With PET-OMAD-S (machine-learned potential), we obtain for TiNb2Al9 in C2/m a G_Hill of 87.34 GPa, a polycrystalline Young's modulus (Hill) of 207.1 GPa, a Hill-averaged Poisson ratio of 0.185, a longitudinal sound velocity vl (polycrystalline) of 7.324 km/s, a polycrystalline shear wave velocity of 4.551 km/s and a Debye temperature ΘD from the average sound velocity of 597.3 K. Calculations on a 2D slab of Td-WTe2 (2 layers) with rVV10 yield a workfunction of 4.54 eV. As measured, WTe2 (Pmn21) has a work function of 4.9 eV ((001) face, laser ARPES). With PET-OMat-S+D3(BJ) (machine-learned potential), we obtain for a (001) slab of perovskite ScLaO3 (5.6 Å film) a γ_surf of 1.41 J m⁻². With PBEsol, we obtain for a substitutional niobium impurity at the tantalum site in cubic TaC (1 in 16) a lattice parameter a of 4.444 angstrom, a mean dopant–neighbour distance over the 6 closest atoms of 2.232 angstrom and a ΔV_atom/V_atom of 0.022 %. With PBE, we obtain for a (100) slab of ZnSrNF in P4/nmm, No. 129 (7.3 Å film) an electron affinity (EA) of 3.51 eV. With PET-OMat-S (machine-learned potential), we obtain for a (010) slab of GaPtCa in Pnma, No. 62 (8.8 Å film) a γ_surf of 0.87 J m⁻². With MACE-MPA-0 (machine-learned potential), we obtain for the neutral oxygen vacancy (next to 1 Al) in AlGaIn2O6 in P-6m2, No. 187 (30-atom cell, from the pure elements) a formation energy E_f of 5.03 eV. Calculations on a (110) slab of zinc-blende SiGe (5.9 Å film, hydrogen-capped) with WC yield an ionization energy of 4.42 eV. Calculations on a neutral fluorine interstitial defect in pseudocubic In2CdSe4 (28-atom cell) with r2SCAN yield a calculated max. energy gap near EF of 1.446 eV and a calculated occupied-unoccupied gap of 0.000 eV. In experiments on undoped In2CdSe4 (P-42m), the band gap is 1.55 eV (photocurrent spectral response in a photoelectrochemical cell). With PBEsol, we obtain for Ga4SbP3 in P-43m a mean atomic volume of 22.0 Å³ per atom. Calculations on a (11-20) slab of MgGeN2 in R3m, No. 160 (8.0 Å film) with r2SCAN yield an electron affinity (EA) of 4.10 eV. With PBEsol, we obtain for a substitutional gold impurity at the palladium site (8-fold site) in Pd5Ca in P6/mmm, No. 191 (1 in 30) a lattice parameter a of 5.257 angstrom, a c lattice constant of 4.404 angstrom, a mean dopant–neighbour distance over the 8 closest atoms of 2.686 angstrom and a ΔV_atom/V_atom of 0.509 %.